First-principles data

With DFT-PBEsol, we obtain for Hg at the In position (site 2 of 2) in TlIn₄I₅ (C2/m, no. 12) (1 in 12) a ΔE_sub of 0.86 eV. Calculations on YZrBi (I4/mmm) with DFT-PBEsol yield a bulk modulus of 80 GPa. With r²SCAN+rVV10, we obtain for Au at the Sn position in Cu3Au-type Pd₃Sn (12.5% Au) (remark: doubtful) a total magnetization of the cell of 0.481 μB and a maximum local spin moment of 0.023 μB. With PET-OMAD-S+D3(BJ) (machine-learned potential), we obtain for a (010) slab of Cd₅S₃Se₂ (Imm2, no. 44) (10.5 Å film) a surface energy γ of 0.58 J/m^2. With DFT-PBEsol, we obtain for a (101) slab of Sr₂PdIn₂Sn₄ (I4/mmm, no. 139) (22.7 Å film) a DOS near E_F (about ±0.2 eV) of 0.516 states/eV per atom. With DFT-r2SCAN, we obtain for P at the C position (site 2 of 4) in SnSi₇C₈ (Fmm2, no. 42) (6.25% P) a theoretical largest energy gap near the Fermi level of 1.252 eV and a theoretical E_gap (HOMO-LUMO) of 0.000 eV. With r²SCAN+rVV10, we obtain for a (112̄0) slab of Y₂CN₂O₂ (P3̄m1, no. 164) (9.2 Å film) a valence band maximum below the vacuum level of 4.75 eV. With DFT-PBEsol, we obtain for S substituting for Te (site 1 of 2) in Y8BTe4Se3 (R-3m) (1 in 8) a DOS near E_F (about ±0.4 eV) of 0.353 states/eV per atom. With DFT-r2SCAN, we obtain for a (100) slab of Nb₆NiCu (I4/mmm, no. 139) (6.9 Å film) a surface energy γ of 2.24 J/m^2. Calculations on Ca at the K position in KBa₂O₆I (R3̄, no. 148) (1 in 4) with DFT-r2SCAN yield a theoretical largest energy gap near the Fermi level of 3.109 eV and a theoretical E_gap (HOMO-LUMO) of 0.000 eV. Calculations on the (100) surface of Cs2AsF5 (I4mm) (13.2 Å film) with DFT-r2SCAN yield a surface energy γ of 0.18 J/m^2. Calculations on Sc₂SiGeO₇ (Imma, no. 74) with SevenNet-l3i5 (machine-learned potential) yield a bulk modulus of 227 GPa. Calculations on Ga on a lattice site in bct indium (1 in 32) with optPBE-vdW yield a ΔE_sub of 0.12 eV. With vdW-DF3-opt2, we obtain for VPd (Pnma, no. 62) an enthalpy of formation of -0.16 eV per atom. With SCAN+rVV10, we obtain for a (001) slab of Ca₂Ag₃In₂ (C2/m, no. 12) (19.6 Å film) a theoretical electronic band gap of 0.00 eV. With DFT-PBEsol, we obtain for NaMnSi₂O₆ pyroxene a volume per atom of 10.6 A^3/atom. Experimentally, it has a volume of 10.60 Å³/atom (diffraction).